{"compound": "t-hafnium oxide", "method": "DFT (PBE)", "cell volume per atom [A^3/atom]": 11.4, "experimental value": "HfO2 (P21/c): volume 11.53 Å³/atom (diffraction)"}
{"compound": "V6GaSi", "space_group": "Pm-3", "system": "-1.5% biaxial strain in the (001) plane", "method": "DFT (PBE)", "electronic density of states near the Fermi level (within about 0.2 eV) [states/eV per atom]": 1.574, "largest single-site spin moment (m_max) [μB]": 0.000, "E(ε) − E(0) [meV/atom]": 5.024, "average in-plane stress (σxx + σyy)/2 (tensile > 0) [GPa]": -3.918}
{"compound": "WP2", "space_group": "C2/m", "system": "-0.5% biaxial strain in the (001) plane", "method": "WC", "electronic density of states near the Fermi level (within about 0.2 eV) [states/eV per atom]": 0.278}
{"compound": "MnP", "space_group": "Pnma", "method": "SevenNet-l3i5 (machine-learned potential)", "cell volume per atom [A^3/atom]": 11.9, "experimental value": "volume 12.34 Å³/atom (diffraction)"}
{"compound": "tetragonal CdCuO4Pb2", "space_group": "No. 99", "method": "MACE-MPA-0 (machine-learned potential)", "remark": "doubtful: it includes the strain energy of another functional's geometry", "enthalpy of formation [eV atom⁻¹]": -0.96}
{"compound": "Cu2Se", "space_group": "Pn-3m", "method": "DFT (LDA)", "lattice parameter a [angstrom]": 5.091, "density ρ [g/cm3]": 5.185, "mean NN distance [angstrom]": 2.205, "experimental value": "Cu2Se (cubic, Fm-3m): density 6.749 g/cm³ (303 K)"}
{"compound": "trigonal N2PbSi", "space_group": "No. 156", "system": "+1% equibiaxial strain in (0001)", "method": "r2SCAN+rVV10", "remark": "doubtful", "electron effective mass m* [m0]": 0.60}
{"compound": "orthorhombic Si4TaTi2Zr", "space_group": "No. 65", "system": "uniaxial strain ∥ [100]: +0.5%", "method": "DFT (PBEsol)", "electronic density of states near the Fermi level (within about 0.2 eV) [states/eV per atom]": 0.576, "E(ε) − E(0) [meV/atom]": 0.129, "uniaxial stress (tension positive) [GPa]": 0.766}
{"compound": "tetragonal AlC2Nb", "space_group": "No. 123", "method": "PET-OMat-S (machine-learned potential)", "G_VRH [GPa]": 166.7, "VRH-averaged elastic modulus E [GPa]": 406.8, "elastic tensor component C11 [GPa]": 522.4, "elastic tensor component C12 [GPa]": 89.83, "elastic tensor component C13 [GPa]": 132.4, "elastic tensor component C33 [GPa]": 428.7}
{"compound": "hexagonal MoTe4W", "space_group": "No. 187", "method": "r2SCAN+rVV10", "remark": "doubtful: it includes the strain energy of another functional's geometry", "enthalpy of formation [eV atom⁻¹]": -0.18}
{"compound": "hexagonal Al2CLa", "space_group": "No. 180", "system": "in the LaAl2B lattice", "method": "DFT (PBE)", "mean NN distance [angstrom]": 2.418, "average C-site bond length (4 nearest neighbors) [angstrom]": 2.182}
{"compound": "trigonal In3Mg5", "space_group": "No. 156", "system": "in the Cd5In3 lattice", "method": "DFT (PBE)", "electronic density of states near the Fermi level (within about 0.2 eV) [states/eV per atom]": 0.436}